Calculations on Au at the Ag position in In<sub>2</sub>AgNa<sub>3</sub> (Fd-3m, cubic) (1/4 substitution) with r2SCAN yield a ΔE<sub>sub</sub> of -0.66 eV.
With LAK, we obtain for BiSbSn<sub>2</sub>O<sub>7</sub> (Imma, orthorhombic) (remark: doubtful: it includes the strain energy of another functional's geometry) a formation enthalpy of -1.68 eV per atom.
Calculations on FeNi (P-6m2, hexagonal) with PBE yield a mean density of states in a window of roughly ±0.2 eV centred on E<sub>F</sub> of 0.813 states/eV per atom, a ⟨v<sub>F</sub>⟩ of 3.428 10⁵ m/s, a spin polarization near E<sub>F</sub> of -52.18 % and a maximum spin magnetic moment on a single atom of 2.424 Bohr magnetons. In the lab, FeNi (alloy, Fm-3m) shows an ordered moment of 2.6 μB (for Fe, neutron diffuse scattering).
With PBE+D3(BJ), we obtain for a neutral Mo vacancy in 2H-MoS2 (P63/mmc) (under +2.4% of biaxial strain in the (0001) plane, 24-atom cell) (remark: doubtful: the moment doesn't fit the electron count, so bands are partly filled on this k-mesh) a total spin magnetic moment of the cell of 1.813 Bohr magnetons and a maximum spin magnetic moment on a single atom of 0.252 Bohr magnetons.
With PBEsol, we obtain for a (110) slab of Cs<sub>2</sub>SiF<sub>6</sub> (Fm-3m, cubic) (d<sub>slab</sub> = 12.5 Å) a surface formation energy of 0.16 J m-2.
Calculations on ZnCuMg<sub>2</sub>O<sub>4</sub> (Pmmm, orthorhombic) with PBEsol (remark: doubtful: the cell and its end members may not have kept one structure) yield an E<sub>mix</sub> (ref. Mg<sub>3</sub>ZnO<sub>4</sub> and Cu<sub>3</sub>ZnO<sub>4</sub>, both Pmmm) of 1.769 meV/atom.
Calculations on osbornite (TiN) with optB88-vdW yield a mean density of states in a window of roughly ±0.4 eV centred on E<sub>F</sub> of 0.426 states/eV per atom.
With PBEsol, we obtain for the (11-20) surface of CuZn (R-3m) (5.2 Å film) a surface formation energy of 1.93 J m-2.
Calculations on a (11-20) slab of ZnCdSe<sub>2</sub> (R3m, rhombohedral) (d<sub>slab</sub> = 8.3 Å) with r2SCAN yield a mean nearest-neighbour distance of 2.464 Å, a slab thickness between the outermost nuclei of 6.985 Å and a shortest interatomic distance of 2.389 Å.
With PW91, we obtain for N at the O position (next to 3 Ga) in ZnGaAlO<sub>4</sub> (R3m, rhombohedral) (25% N doping) a total spin magnetic moment of the cell of 1 Bohr magnetons and a maximum spin magnetic moment on a single atom of 0.465 Bohr magnetons.
Calculations on NiPdSi<sub>2</sub> (P2<sub>1</sub>/m, monoclinic) with r2SCAN+rVV10+SOC yield a mean density of states in a window of roughly ±0.4 eV centred on E<sub>F</sub> of 0.308 states/eV per atom.
With MACE-MPA-0 (machine-learned potential), we obtain for a (11-20) slab of CaKCO<sub>3</sub>F (P-6m2, hexagonal) (d<sub>slab</sub> = 7.6 Å) a surface formation energy of 0.49 J m-2.
With PBEsol, we obtain for Pb at the Al position (site 2 of 3) in Al<sub>6</sub>Ga (R-3m, rhombohedral) (1/24 substitution) an a-axis length of 2.900 Å, a length of lattice vector c of 48.86 Å, an average bond length at the dopant site (12 nearest neighbors) of 2.959 Å and a ΔV<sub>atom</sub>/V<sub>atom</sub> of 3.774 %.
With LDA, we obtain for a (010) slab of FeB-type TiSi (d<sub>slab</sub> = 3.6 Å) a vacuum work function of 4.25 eV.
With MACE-MPA-0 (machine-learned potential), we obtain for a neutral O vacancy (next to 1 Ga and 3 In) in ScInGa2O6 (P-3m1) (30-atom cell, from the pure elements) a defect formation enthalpy ΔH<sub>f</sub> of 4.49 eV.
Calculations on a neutral Ge-on-Sb antisite (site 1 of 2) in hexagonal GeSb4Te7 (P-3m1) (36-atom cell) with r2SCAN+rVV10 yield an average outward relaxation of the first-neighbor shell around the defect of -0.068 Å and a max. displacement of host atoms of 0.101 Å.